PBEsol run on In4Se2S3 (P-3m1) finished: crystallographic density Dx = 5.68 g/cm³, energy relative to competing phases = 39 meV per atom, Fermi-level density of states = 0.22 per eV per atom
HSE06 with spin-orbit coupling where it matters, averaged at 300 K run on chalcopyrite CuAlSe2 finished: HSE06 mean hole effective mass mh* = 0.77 m₀
r2SCAN run on calcium zinc arsenide Ca2ZnAs2 (Cmc2_1, no. 36) finished: r2SCAN phonon thermal conductivity in the a direction at 300 K from Boltzmann transport theory = 3.43 W/mK, phonon thermal conductivity along b at 300 K from r²SCAN Boltzmann transport calculations = 1.60 W/mK, c-axis lattice thermal conductivity at 300 K from the Boltzmann transport equation with r2SCAN = 2.35 W/mK, phonon mean-free-path at a normalised accumulated thermal conductivity of 0.5 at 300 K (Peierls–Boltzmann equation, r²SCAN) = 21.0 nm, r2SCAN-BTE orientationally averaged lattice thermal conductivity at 300 K in the isotopically pure limit = 2.48 W/mK, 4-phonon to total scattering rate ratio for heat-carrying modes (phonon BTE, r2SCAN, 300 K) = 6.0 %
HSE06 run on lanthanum magnesium hafnium oxide La2MgHfO6 (P2_1/c, no. 14) finished: calculated smallest direct band-gap energy Eg,dir = 6.19 eV, calculated band-gap energy (incl. SOC) = 6.18 eV, crystallographic density Dx = 7.29 g/cm³, energy relative to competing phases = 14 meV per atom
r2SCAN run on Sc7O2N5 (C2/m) finished: photon-energy span of the optically clear window above the lowest-lying plasmon mode = 1.10 eV, hyperbolic window width ΔE = 0.00 eV, chroma C* = 51, lightness index L* = 30, CIELAB red–green component = 47, yellowness (b*) = -18
r²SCAN+rVV10 run on ZnInNS (Pmn21), temperature: 300, grain: 20 finished: c-axis lattice thermal conductivity at 300 K from the Boltzmann transport equation with r2SCAN = 24.51 W/mK
r²SCAN, with independent particles run on magnesium rhenium ruthenium boride Mg4ReRu3B16 (Pm, no. 6) finished: extinction coefficient κ of the film at a wavelength of 248 nm = 2.10, film n at 248 nm = 2.59
r²SCAN+U run on T′-La4Ni3O8 finished: volume per atom = 13.9 Å^3/atom; vs experiment: volume = 13.72 Å³/atom (diffraction)
r2SCAN run on zirconium indium carbide Zr2InC (R-3m, no. 166) finished: crystallographic density Dx = 6.99 g/cm³, energy relative to competing phases = 21 meV per atom, atomisation energy per atom = 6.16 eV/atom, Fermi-level density of states = 0.27 per eV per atom; vs experiment: Zr2InC (P63/mmc): density = 7.1 g/cm³
strained cells' levels (r²SCAN, without spin-orbit coupling) run on Li3PbSb3Te7 (R3, no. 146), temperature: 600, bands: hse06, carriers: electrons, doping: 19 finished: deformation potential Ξ of the conduction band = 1.3 eV
r²SCAN+rVV10 run on (NO)(CO2)(BF4) (P-1) finished: volume per atom = 12.6 Å^3/atom
HSE06 run on DySi3O (P-3m1) (remark: 4f levels left out) finished: calculated energy gap = 1.10 eV
HSE06 run on Zr3TiNb4O12N4 (P1, no. 1) finished: calculated energy gap = 3.13 eV
r²SCAN+rVV10 run on TlIn4S5Br (Pmn2_1, no. 31) finished: formation energy = -0.80 eV/atom
r2SCAN run on lithium zirconium germanide LiZr2Ge2 (P4/mbm, no. 127) finished: net magnetic moment μ = 0.00 Bohr magnetons per atom
r²SCAN+U run on α-Fe2O3 (R-3c) finished: K0 = 215 GPa; vs experiment: bulk modulus = 225 GPa (hematite (corundum), 298 K, isothermal, K' fixed at 4)
HSE06 with spin-orbit coupling where it matters, averaged at 300 K run on RbAu intermetallic (Fm-3m, no. 225) finished: HSE06 mean hole effective mass mh* = 0.77 m₀
anisotropic Eliashberg theory in r²SCAN run on ScPtSn (F-43m) finished: anisotropic Eliashberg Tc (r2SCAN) = 0.5 K
r²SCAN+rVV10 run on half-Heusler LuPtBi finished: formation energy = -1.09 eV/atom
HSE06 run on 3R-CuAlO2, temperature: 300 finished: lattice thermal cond. κ_latt ∥ c (T = 300 K, HSE06, Boltzmann eq.) = 77.35 W/mK; vs experiment: thermal conductivity = 3.5 W/(m K) (delafossite, 298 K, bulk material)
r²SCAN, from the Fermi surface run on β1-Cu3Al finished: average plasma frequency ωp = 9.25 eV
r2SCAN run on Ti6Be2BC6 (R-3m, no. 166), without spin polarization finished: calculated energy gap = 0.00 eV
r2SCAN run on Ba3Sr2Ge2N6 (C2/m, no. 12), (001) surface finished: valence band maximum below the vacuum level = 1.39 eV
DEVSIM and ngspice, from AMSET on HSE06's bands run on lead selenide PbSe3 (P2_1/m, no. 11) (remark: with a gap too narrow to bar tunnelling) finished: propagation delay per stage of the ring oscillator = 4.3 ps, ring oscillator energy per stage per cycle = 2.56 fJ
r²SCAN+rVV10 run on PtSbAs (P2_13, no. 198) finished: net magnetic moment μ = 0.00 Bohr magnetons per atom
r2SCAN run on MgAl2Si4C6 (P-3m1, no. 164) finished: shear modulus = 150 GPa, elastic modulus = 355 GPa
linear response in r²SCAN run on ordered Sr0.25Ca0.75Si2 (P-3m1, no. 164) finished: electron-phonon coupling strength = 0.20
r2SCAN run on bismuth platinum oxide Bi7Pt10O24 (P1, no. 1) finished: K0 = 129 GPa
r2SCAN run on Rb3KBa2Cu2 (P3m1) finished: formation energy = 0.01 eV/atom
PBEsol, with the gap widened to HSE06's run on A-type La2O3, carriers: electrons finished: ε∞ (scissor-corrected to the HSE06 gap) = 4.2, static dielectric constant with the band gap corrected to the HSE06 value = 28.4
G0W0 from r²SCAN run on AgCd3 intermetallic (P6_3/mmc, no. 194), start: r²SCAN finished: inelastic lifetime τ of 2 eV electrons in the G0W0 approximation = 22.6 fs, electron IMFP at 2 eV (G0W0) = 30.0 nm, G0W0 hole lifetime at 2 eV = 12.7 fs, G0W0 hole inelastic mean free path at 2 eV = 17.1 nm, electron IMFP at 5 eV (G0W0) = 5.3 nm
r2SCAN run on ordered ScIn0.5Al2.5 (P4/mmm, no. 123) finished: shear modulus = 69 GPa, elastic modulus = 165 GPa